{"formula": "KBiHf2O6", "sg": "P4/mmm, #123", "xc": "HSE06@PBE", "calculated smallest direct gap [eV]": 4.314}
{"formula": "γ-Si3N4", "sg": "Fd-3m", "case": "+1.6% biaxial strain in the (110) plane", "expt.": "unstrained Si3N4 (Fd-3m): band gap = 5.05 eV", "xc": "HSE06@PBE", "calculated smallest direct gap [eV]": 4.429}
{"formula": "BeHgZn2Te4", "sg": "C2, #5", "case": "(001) biaxial strain, ε = +0.8%", "xc": "HSE06@PBE", "calculated smallest direct gap [eV]": 1.739}
{"formula": "3C-SiC", "sg": "F-43m, #216", "case": "under uniaxial strain of -1.5% in the [001] direction, other dimensions fixed", "expt.": "unstrained SiC (cubic, F-43m): smallest direct gap = 6.0 eV (300 K)", "xc": "HSE06@PBE", "calculated smallest direct gap [eV]": 5.747}
{"formula": "ordered ZnSe0.5Te0.5", "sg": "P-4m2, #115", "expt.": "ZnSe0.5Te0.5 (alloy, F-43m): band gap = 2.12 eV", "xc": "DFT (r2SCAN)", "calculated smallest direct gap [eV]": 1.524}
{"formula": "K2La2Si3O10", "sg": "I4/mmm, #139", "xc": "PBE0", "calculated smallest direct gap [eV]": 5.827}
{"formula": "Ga2AlPAs2", "sg": "P3m1, #156", "case": "(0001) biaxial strain, ε = -0.5%", "xc": "GW (G0W0 from PBE)", "calculated smallest direct gap [eV]": 1.565}
{"formula": "BiIn2GaO6", "sg": "R3, #146", "xc": "DFT (r2SCAN)", "calculated smallest direct gap [eV]": 2.854}
{"formula": "SrZrO3", "sg": "I4/mcm", "case": "on the lattice of BaZrO3", "xc": "HSE06@PBE", "calculated smallest direct gap [eV]": 5.304}
{"formula": "KAgSnF6", "sg": "F-43m, #216", "xc": "DFT (r2SCAN)", "calculated smallest direct gap [eV]": 2.169}
{"formula": "Ge3CO8", "sg": "C2", "case": "on the lattice of Si3CO8", "xc": "DFT (r2SCAN)", "calculated smallest direct gap [eV]": 4.107}
{"formula": "CdZnSe2", "sg": "P3m1", "expt.": "CdZnSe2 (alloy, F-43m): band gap = 2.1 eV (experimental value quoted from Adachi's 2009 compilation)", "xc": "DFT (r2SCAN)", "calculated smallest direct gap [eV]": 1.217}
{"formula": "Rb4HfPtBr12", "sg": "P-3m1, #164", "xc": "optB86b-vdW", "calculated smallest direct gap [eV]": 1.437}
{"formula": "berlinite-type GaPO4", "case": "(0001) biaxial strain, ε = +0.75%", "expt.": "unstrained GaPO4 (P3121): band gap = 7.1 eV", "xc": "HSE06@PBE", "calculated smallest direct gap [eV]": 6.421}
{"formula": "quartz-type BPO4", "sg": "P3121", "case": "+3% biaxial strain in the (0001) plane", "xc": "HSE06@PBE", "calculated smallest direct gap [eV]": 9.151}
{"formula": "ScIn2N3", "sg": "Cmc21, #36", "case": "uniaxial strain ε = +0.5% along [001]", "xc": "hybrid DFT (HSE06)", "calculated smallest direct gap [eV]": 2.697}
{"formula": "HfSi2N4", "sg": "Imma, #74", "xc": "PBE0", "calculated smallest direct gap [eV]": 2.551}
{"formula": "Al2Te3", "sg": "R3, #146", "expt.": "Al2Te3 (hexagonal, P63mc): band gap = 2.3 eV", "xc": "PBEsol+D3(BJ)", "calculated smallest direct gap [eV]": 0.917}
{"formula": "Cs6OCl4", "sg": "R-3c", "case": "+2% uniaxial strain along [0001], other dimensions held", "xc": "DFT (r2SCAN)", "calculated smallest direct gap [eV]": 2.504}
{"formula": "Li2Nb4O11", "sg": "C2/m, #12", "xc": "r2SCAN+rVV10", "calculated smallest direct gap [eV]": 3.143}
{"formula": "GeSiN2O", "sg": "Cm, #8", "xc": "GW (G0W0 from PBEsol)", "calculated smallest direct gap [eV]": 6.043}
{"formula": "Sb2S3", "sg": "Pnma, #62", "expt.": "smallest direct gap = 1.72 eV (single crystal, direct, optical absorption)", "xc": "LAK", "calculated smallest direct gap [eV]": 1.533}
{"formula": "Al4P3Sb", "sg": "Cm", "xc": "HSE06@PBE", "calculated smallest direct gap [eV]": 1.386}
{"formula": "PbZnS2", "sg": "R-3m, #166", "xc": "r2SCAN0", "remark": "doubtful: the step to a band edge, which was taken from another method's bands, may not hold here", "calculated smallest direct gap [eV]": 2.359}
{"formula": "ZrGe2SiO8", "sg": "C2, #5", "case": "under biaxial strain of +3% in the (001) plane, other dimensions fixed", "xc": "HSE06@PBE", "calculated smallest direct gap [eV]": 6.283}
{"formula": "α-GaN", "expt.": "band gap = 3.5 eV (hexagonal, 0 K)", "xc": "HSE03", "calculated smallest direct gap [eV]": 3.011}
{"formula": "chalcopyrite ZnSiAs2", "case": "under biaxial strain of -3% in the (100) plane, other dimensions fixed", "expt.": "unstrained ZnSiAs2 (chalcopyrite, I-42d): smallest direct gap = 2.12 eV (300 K, A transition, pseudodirect material)", "xc": "DFT-PBE", "calculated smallest direct gap [eV]": 0.923}
{"formula": "Ba3SrTa2O9", "sg": "P-3m1", "case": "+2% biaxial strain in the (11-20) plane", "xc": "DFT-PBEsol", "calculated smallest direct gap [eV]": 3.380}
{"formula": "HfZrO4", "sg": "P21", "case": "-2.4% biaxial strain in the (001) plane", "xc": "DFT-PBEsol", "calculated smallest direct gap [eV]": 3.809}
{"formula": "SnSiO4", "sg": "P21", "case": "-1.5% biaxial strain in the (010) plane", "xc": "DFT (LDA)", "calculated smallest direct gap [eV]": 2.522}
{"formula": "ordered W0.5Mo0.5S1.75Se0.25", "case": "freestanding sheet", "xc": "hybrid DFT (HSE06)", "calculated smallest direct gap [eV]": 2.204}
{"formula": "half-Heusler LiMgP", "sg": "F-43m, #216", "case": "uniaxial strain ε = +1% along [110]", "xc": "GW (G0W0 from PBE)", "calculated smallest direct gap [eV]": 3.406}